First-principles data

formula; space group; case; method; calculated electronic band gap [eV]; observed
rutile vanadium dioxide; P4₂/mnm; [110], [001] shear strain component = +2.25%; MS2; 0.0; unstrained VO2 (phase not stated): band gap = 0.67 eV (semiconducting state, below transition)
Ti3RuZn2; P4/mmm; +3% uniaxial strain along [001], other dimensions held; r2SCAN; 0.0; -
La₃Ni₂N₆; I4/mmm; same cell size and shape as La₃Ni₂O₆; PBEsol; 0.0; -
LaCoInGaBi; P1; -; PBEsol; 0.0; -
ScIn₃C₃; P6₃/mmc; -; GW (G₀W₀@HSE06); 1.0; -
SrCaAgMg; Cm; -; HSE06; 0.0; -
Mn₂Fe₃Co₂Ni₃; P4/mmm; -; r2SCAN; 0.0; -
BaPbAs; P2₁/m; -; HSE06; 0.0; -
C10F8; P21/c; -; DSH; 6.0; -
Au₂Pb₃; P6₃/mmc; -; LDA; 0.0; -
In₇GaSe₄S₄; P3m1; ε_biax = +3% in the (0001) plane; GW (G₀W₀@r2SCAN); 1.0; -
Mn4NiAl5; P4/mmm; -; LAK; 0.0; -
La₃Cu₂O₇; I4/mmm; -; PBEsol+U; 0.0; -
delafossite PdCoO2; R-3m; +2% uniaxial strain along [0001], other dimensions held; r2SCAN; 0.0; unstrained PdCoO2 (R-3m): band gap = 0 eV (a metal, no gap)
yttrium trifluoride; Pmmn; -; PBEsol; 6.9; -
Nb₄Mo₂Co₇; R3m; ε_biax = +2.4% in the (0001) plane; PBEsol; 0.0; -
Ag₂CdGeTe₃S; Cm; 67% unlike-species pairs, Cm ordering; r2SCAN; 0.2; -
TaCo; Cmcm; -; OFR2; 0.0; -
tantalum(IV) sulfide; P6̄m2; -; r2SCAN; 0.0; -
NiPtAl₂; P4/mmm; [100], [001] shear strain component = +1.5%; HSE06; 0.0; -
Fe₃Pt₈; C2/m; -; PBEsol+SOC; 0.0; -
TaNi₇; I4/mmm; -; mBEEF; 0.0; -
TiTaSTe₃; P3m1; -; rVV10; 0.0; -
Mn₅Hg; Cmmm; -; PBEsol+DMFT; 0.0; -